Computed values

Hf2Te3 (C2/m, #12) was studied in r2SCAN+rVV10, where its volume equals 27.5 Å³/atom.

Within r2SCAN+rVV10, Ni5GaTe2 (I4/mmm, #139) is found to have a volume of 16.1 Å³/atom.

Within DFT-r2SCAN, Na4Ca2SiP4 (Cc, #9) is found to have a volume of 22.7 Å³/atom.

Within DFT-r2SCAN, CaFeIrSi2 (I-4m2, #119) is found to have a volume of 16.2 Å³/atom.

Within r2SCAN+rVV10, RbTl2VSe4 (I-42m) is found to have a volume of 30.1 Å³/atom.

PdSbSe3 (P21/m) was studied in r2SCAN+rVV10, where its volume equals 23.1 Å³/atom.

KMnNpSe3 (P2_1/m, #11) was studied in r2SCAN+rVV10, where its volume equals 29.4 Å³/atom.

Rb2LaAtO6 (R-3m, #166) was studied in DFT-r2SCAN, where its volume equals 19.0 Å³/atom.

Within DFT-r2SCAN, BiHfSnO6 (P4_2nm, #102) is found to have a volume of 13.3 Å³/atom.

CsK2MnBr5 (I4/mcm, #140) was studied in r2SCAN+U+rVV10, where its volume equals 33.5 Å³/atom.

Within r2SCAN+rVV10, C3H5N5O2 (C2/c, #15) is found to have a volume of 9.2 Å³/atom. As measured, it has a volume of 10.10 Å³/atom (296 K, diffraction).

Ta6CoGa2 (P-62m, #189) was studied in DFT-r2SCAN, where its volume equals 16.4 Å³/atom.

Within r2SCAN+rVV10, RbCe2AgSe4 (Cmcm, #63) is found to have a volume of 29.5 Å³/atom.

Sc6Zn5Ga (Cmmm) was studied in DFT-r2SCAN, where its volume equals 18.5 Å³/atom.

Within DFT-r2SCAN, Pd5PtCu6 (Cmmm, #65) is found to have a volume of 13.2 Å³/atom.

Within r2SCAN+rVV10, Li2CaGeCl6 (C2/c, #15) is found to have a volume of 24.3 Å³/atom.

CuGaSnSe4 (I-4) was studied in r2SCAN+rVV10, where its volume equals 24.5 Å³/atom.

Within DFT-r2SCAN, Cu6CmO8Cl (Fm-3m, #225) is found to have a volume of 12.4 Å³/atom.

Within DFT-r2SCAN, CaNiSi3 (Cmmm, #65) is found to have a volume of 16.7 Å³/atom.

Within DFT-r2SCAN, Hf2Fe2Ge2C (C2/m, #12) is found to have a volume of 14.4 Å³/atom.

Within DFT-r2SCAN, MnAlSi (I4mm, #107) is found to have a volume of 11.9 Å³/atom.

Within DFT-r2SCAN, Ca3C3S (Cm, #8) is found to have a volume of 18.6 Å³/atom.

CuO (C2/m) was studied in r2SCAN+U, where its volume equals 9.8 Å³/atom. In experiments on CuO (C2/c), the volume is 10.13 Å³/atom (diffraction).

Within DFT-r2SCAN, gordonite (MgAl2(PO4)2(OH)2·8H2O) is found to have a volume of 8.0 Å³/atom.